optB88-vdW run on HfPdAl [F4̄3m], lattice fixed to that of HfAuAl (remark: without LO-TO splitting) finished: highest Γ-point phonon frequency = 217 cm-1
PBE+D3(BJ) run on SnMoS₄ [Cm], +0.8% uniaxial deformation along [010] finished: maximum distance from Mo to its first-shell neighbors = 2.455 Å, mean transverse strain ε_trans = -0.181 %
PBE run on ordered Ba₀.₅Sr₀.₅TiO₃ [P4/mmm], biaxially strained by +3% in the (001) plane, cell otherwise fixed finished: conduction-band effective mass = 0.63 m_0
PBEsol run on SiO2 [Ima2] finished: V/N = 18 Å³/atom; vs experiment: SiO2 (P3121): volume = 12.58 Å³/atom (diffraction)
PBEsol run on SnGeSe2 [R-3m], +0.5% biaxial strain in the (0001) plane finished: energy relative to the unstrained structure = 0.275 meV atom⁻¹, direction-averaged in-plane stress σip (positive for tension) = 0.450 GPa
LDA (VWN) run on Pd2MnPt3Ni2 [Cmmm] finished: mean density of states in a window of roughly ±0.2 eV centred on EF = 1.442 states/eV per atom, spin polarization near the Fermi level = -15.07 %, largest single-site spin moment (m_max) = 3.275 μ_B
SevenNet-0 (machine-learned potential) run on ordered Ge₀.₅SiSn₀.₅C [P3m1], +0.8% uniaxial deformation along [112̄0] finished: V/N = 16 Å³/atom
PBEsol run on FeCoMnNi [Pmmm], +1% uniaxial strain along [100] finished: V/N = 10 Å³/atom
HSE06@PBE run on LaAgO₂ [R3̄m], -2% uniaxial deformation along [0001] finished: calculated direct gap Eg,dir = 4.266 eV
PBE run on Mg₇SeTe₆ [R3̄m], +2.4% equibiaxial strain in (0001) finished: V/N = 27 Å³/atom
PBE run on Ir₂RhNiAl₄ [P4mm] finished: E_f = -0.9 eV/atom
r2SCAN run on NiFe [R3̄m], +1.5% equibiaxial strain in (0001) finished: mean density of states in a window of roughly ±0.2 eV centred on EF = 0.912 states/eV per atom, average electron speed at the Fermi level = 3.641 10⁵ m/s, spin polarization near the Fermi level = -71.03 %, largest single-site spin moment (m_max) = 2.867 μ_B; vs experiment: unstrained Fe0.5Ni0.5 (alloy, Fm-3m): ordered moment = 2.6 μB (for Fe, neutron diffraction and magnetometry)
LDA run on ZrGeSi₄N₈ [Pm] finished: mh* (harmonic average over directions) = 1.279 m_0
rev-vdW-DF2 run on TaWMo₂Te₈ [P3m1] finished: E_f = -0.2 eV/atom
PBE run on ordered Sn₀.₁₂₅Si₀.₃₇₅Ge₀.₅ [Amm2], -1% equibiaxial strain in (001) finished: V/N = 23 Å³/atom
GFN1-xTB (tight binding) run on TiSi₇C₈ [P3m1], -1.5% equibiaxial strain in (0001) finished: V/N = 11 Å³/atom
WC run on Sc₂GaPAs₂ [P6̄m2] finished: mean density of states in a window of roughly ±0.2 eV centred on EF = 0.336 states/eV per atom
revPBE run on Al₂S₃ (aluminium sulfide) [R3̄c], -3% equibiaxial strain in (0001) finished: calculated direct gap Eg,dir = 2.509 eV; vs experiment: unstrained Al2S3 (P61): band gap = 4.1 eV
GFN1-xTB (tight binding) run on ZrS₂ (zirconium(IV) sulfide) [P2₁/c] finished: calculated direct gap Eg,dir = 0.756 eV
LDA run on ordered Ga₀.₄Al₀.₆P₀.₄As₀.₆ [R3m], +1% uniaxial deformation along [11̄00] finished: conduction-band effective mass = 0.12 m_0
PBEsol run on cubic antiperovskite Ca₃NAs finished: second-order elastic constant C44 = 50.08 GPa, νH = 0.170, aggregate compressional wave velocity VP = 6.481 km/s, shear sound speed (polycrystalline) = 4.089 km/s, ΘD (elastic) = 486.3 K
PET-OMat-S (machine-learned potential) run on Ca₂Cu₆P₅ [I4/mmm], +2% equibiaxial strain in (001) finished: V/N = 16 Å³/atom
r2SCAN run on Ir₃Ga [Pm3̄m] finished: density ρ = 18.76 g/cc, average distance from each atom to its closest neighbor = 2.725 Å, lattice constant a = 3.853 Å, average Ga-site bond length (12 nearest neighbors) = 2.725 Å
r2SCAN run on ZnGeN₂ (zinc germanium nitride) [R3̄m] finished: mh* (harmonic average over directions) = 0.624 m_0